PBEsol+D3 run on orthorhombic tridymite (SiO2) (space group C2221), +0.75% uniaxial strain along [100] finished: mean atomic volume = 13 Å³ per atom [lab value: unstrained SiO2 (C2221): volume 15.08 Å³/atom (diffraction)]
r2SCAN run on Cd2 S1 Se2 Zn1 (space group I-4m2, tetragonal) finished: mean atomic volume = 26 Å³ per atom
MS2 run on Ca1 P6 (space group Pm-3m, cubic) finished: mean atomic volume = 29 Å³ per atom
PBEsol run on PbHfMoO6 (space group F-43m) finished: mean atomic volume = 14 Å³ per atom
PBE run on Ag1 Cd1 Hf2 (space group P4mm, tetragonal) finished: mean atomic volume = 21 Å³ per atom
PET-OMat-S (machine-learned potential) run on ordered Zr0.5Hf0.5Cu (space group Pmma, orthorhombic) finished: mean atomic volume = 17 Å³ per atom
MACE-MPA-0+D3(BJ) (machine-learned potential) run on Cs2GeI6 (space group Fm-3m) finished: mean atomic volume = 42 Å³ per atom
GFN1-xTB (tight binding) run on C1 Ge1 Si8 (space group Imm2, orthorhombic) finished: mean atomic volume = 20 Å³ per atom
PBEsol run on Al5 Ir1 Ni2 Ru2 (space group P4mm, tetragonal), +2.25% biaxial strain in the (001) plane finished: mean atomic volume = 13 Å³ per atom
MEAM (force field) run on hexagonal close-packed iridium, -1% biaxial strain in the (0001) plane finished: mean atomic volume = 14 Å³ per atom [lab value: unstrained Ir (Fm-3m): volume 14.15 Å³/atom (diffraction)]
PET-OMat-S+D3(BJ) (machine-learned potential) run on O5 Se2 Y2 Zr2 (space group I4/mmm, tetragonal), at 4 GPa finished: mean atomic volume = 17 Å³ per atom
SevenNet-0 (machine-learned potential) run on yttrium oxide (space group R-3, rhombohedral), at 2 GPa finished: mean atomic volume = 16 Å³ per atom [lab value: Y2O3 (Ia-3) at ambient pressure: volume 14.87 Å³/atom (diffraction)]